Calculated properties

At the r²SCAN+D4+SOC level, SrAgP(11-20) (space group P6₃/mmc) (6.5 Å thick film) (remark: doubtful: it includes the strain energy of another functional's geometry) shows a surface energy of 1.12 J/m2.
At the HISS level, the point defect Te_Cl (site 1 of 3) in CsAlCl₄ (space group Pnma) (sublattice concentration 1/32) shows a calculated widest gap near the Fermi level of 3.110 eV, a calculated gap between filled and empty levels of 1.945 eV, a net spin moment of the cell of 1 μB and a largest spin moment on one atom of 0.461 μB.
According to r²SCAN, Ni₅Ge(100) (space group Cmmm) (5.3 Å thick film) has a net moment of 0.34 μB/atom.
At the r²SCAN level, the point defect Ni_Ir in L10 VIr (sublattice concentration 1/16) shows a substitution energy of 0.64 eV.
At the HSE06 level, SrMg₂SnSi(100) (space group I4mm) (6.9 Å thick film) shows a density of states within about 0.2 eV of the Fermi level of 0.410 states/eV per atom.
According to r²SCAN, the (11-20) surface of Ir3Co (space group R-3m) (5.4 Å film) has a calculated band gap of 0.00 eV.
At the r²SCAN level, a (110)-cut slab of Sr₂CaMg₃ (≈9-Å-thick layer, indices in the ordered crystal's lattice basis) shows a work function of 3.02 eV.
According to HSE06, Sn substituting for P in Cu3PSe4 (space group Pmn21) (1 in 4) (remark: doubtful: the result may owe much to the strain of another method's geometry) has a calculated widest gap near the Fermi level of 0.846 eV and a calculated gap between filled and empty levels of 0.000 eV. Experimentally, undoped Cu3PSe4 (Pmn21) has a band gap of 1.35 eV (optical band gap).
According to r²SCAN, a neutral In-on-Co antisite in CoCuIn2 (space group P4/mmm) (32-atom cell) has a mean outward shift of the defect site's first shell of neighbours of 0.174 Å and a largest shift of a host atom of 0.264 Å.
According to MS0, the point defect La_U in UOs₂ (space group P6₃/mmc) (25% La-doped) has a density of states within about 0.4 eV of the Fermi level of 1.503 states/eV per atom, a net spin moment of the cell of 0.003 μB and a largest spin moment on one atom of 0.003 μB.
At the r²SCAN level, Cs₂CeCl₆(111) (space group Fm-3m) (18.3 Å thick film) shows a surface energy of 0.07 J/m2.
According to MACE-MPA-0 (machine-learned potential), IrRh₅Co₈ (space group C2) has a bulk modulus of 231 GPa.
According to PBEsol, CuAl₂AsSe₂(100) (space group I-4m2) (3.9 Å thick film) has a surface energy of 0.51 J/m2.
According to PBEsol, Lu₄B₃C₄ (space group P2/m) has a density of states within about 0.4 eV of the Fermi level of 0.220 states/eV per atom.
At the r²SCAN level, CdGa₄P₄Se (space group Cm) shows a hole mass (harmonic mean over directions) of 0.259 m_e.
According to MACE-MPA-0 (machine-learned potential), the (101) surface of MgCeSn2 (space group I-42m) (13.5 Å film) has a surface energy of 0.77 J/m2.